| Crystal | Space group | Case | observed | Method | Remark | Result |
|---|---|---|---|---|---|---|
| N5NbZr4 | R-3m, no. 166 | - | - | SevenNet-l3i5 (machine-learned potential) | - | C44 143.4 GPa; ν (Hill average) 0.304; longitudinal sound velocity vl (polycrystalline) 7.457 km s⁻¹; polycrystalline transverse sound velocity 3.958 km s⁻¹; Debye characteristic temperature from elastic data 574.9 K |
| Bi2SSeTe | R3m | - | - | PET-MAD-S 1.6+D3(BJ) (machine-learned potential) | - | C44 21.94 GPa |
| Cd3SeTe2 | P3m1, no. 156 | - | - | Stillinger-Weber (force field) | - | C44 20.83 GPa; ν (Hill average) 0.288; longitudinal sound velocity vl (polycrystalline) 3.612 km s⁻¹; polycrystalline transverse sound velocity 1.972 km s⁻¹; Debye characteristic temperature from elastic data 206.7 K |
| In2PSb | P-4m2, no. 115 | - | - | SevenNet-0 (machine-learned potential) | - | C44 13.98 GPa; ν (Hill average) 0.360; empirically predicted hardness HV 1.924 GPa; longitudinal sound velocity vl (polycrystalline) 3.394 km s⁻¹; polycrystalline transverse sound velocity 1.586 km s⁻¹; Debye characteristic temperature from elastic data 168.6 K |
| Mg2PdZn | P4/mmm, no. 123 | - | - | PET-OMat-S (machine-learned potential) | - | C44 53.39 GPa |
| AlB2-type NbB2 | P6/mmm | - | Debye temperature = 846 K (polycrystal, calorimetric, low-temperature specific heat) | PET-MAD-S 1.6 (machine-learned potential) | - | C44 195.8 GPa; ν (Hill average) 0.180; longitudinal sound velocity vl (polycrystalline) 7.798 km s⁻¹; polycrystalline transverse sound velocity 4.873 km s⁻¹; Debye characteristic temperature from elastic data 759.4 K |
| Hg2SeTe | P-4m2, no. 115 | using the Cd2SeTe cell parameters | - | DFT-PBEsol | doubtful | C44 16.60 GPa; ν (Hill average) 0.394; longitudinal sound velocity vl (polycrystalline) 2.867 km s⁻¹; polycrystalline transverse sound velocity 1.198 km s⁻¹; Debye characteristic temperature from elastic data 128.3 K |
| NaCu4Bi2 | R-3m | - | - | MACE-MPA-0 (machine-learned potential) | doubtful: it relaxed to a cell whose proportions differ from the given one's by over 8% | C44 5.50 GPa; ν (Hill average) 0.408; longitudinal sound velocity vl (polycrystalline) 2.391 km s⁻¹; polycrystalline transverse sound velocity 0.943 km s⁻¹; Debye characteristic temperature from elastic data 114.3 K |
| BLaNi2O6 | R32, no. 155 | - | - | MACE-MPA-0 (machine-learned potential) | doubtful: it relaxed to a cell whose proportions differ from the given one's by over 8% | C44 23.44 GPa; ν (Hill average) 0.363; longitudinal sound velocity vl (polycrystalline) 5.723 km s⁻¹; polycrystalline transverse sound velocity 2.656 km s⁻¹; Debye characteristic temperature from elastic data 399.9 K |
| HgMg2SeTe2 | P3m1, no. 156 | - | - | SevenNet-l3i5 (machine-learned potential) | - | C44 12.08 GPa |
| WZ AsIn | - | - | AsIn (F-43m): Poisson's ratio = 0.28 (polycrystal), longitudinal speed of sound = 4.35 km/s, transverse speed of sound = 2.35 km/s; AsIn (sphalerite, F-43m): microindentation hardness = 330 kgf/mm², Debye temperature = 262 K (0 K) | CHGNet 0.3.0 (machine-learned potential) | - | C44 3.75 GPa; ν (Hill average) 0.425; empirically predicted hardness HV 0.781 GPa; longitudinal sound velocity vl (polycrystalline) 2.735 km s⁻¹; polycrystalline transverse sound velocity 0.988 km s⁻¹; Debye characteristic temperature from elastic data 107.8 K |
| Co5Ni4Pt | P3m1, no. 156 | - | - | PET-OMat-S (machine-learned potential) | - | C44 70.70 GPa; ν (Hill average) 0.298; longitudinal sound velocity vl (polycrystalline) 5.492 km s⁻¹; polycrystalline transverse sound velocity 2.947 km s⁻¹; Debye characteristic temperature from elastic data 434.1 K |
| TiCoAgAl | P4mm | - | - | EAM (force field) | doubtful: it relaxed to a cell whose proportions differ from the given one's by over 8% | C44 48.32 GPa; ν (Hill average) 0.345; longitudinal sound velocity vl (polycrystalline) 4.973 km s⁻¹; polycrystalline transverse sound velocity 2.416 km s⁻¹; Debye characteristic temperature from elastic data 322.5 K |
| CGe2Sn3 | P3m1, no. 156 | - | - | PET-OMat-S (machine-learned potential) | - | C44 26.95 GPa; ν (Hill average) 0.275; empirically predicted hardness HV 4.208 GPa; longitudinal sound velocity vl (polycrystalline) 4.003 km s⁻¹; polycrystalline transverse sound velocity 2.229 km s⁻¹; Debye characteristic temperature from elastic data 251.6 K |
| hexagonal diamond Si | - | - | - | MACE-MPA-0 (machine-learned potential) | - | C44 43.54 GPa |
| FePd | P63/mmc, no. 194 | - | - | MACE-MPA-0 (machine-learned potential) | - | C44 53.16 GPa |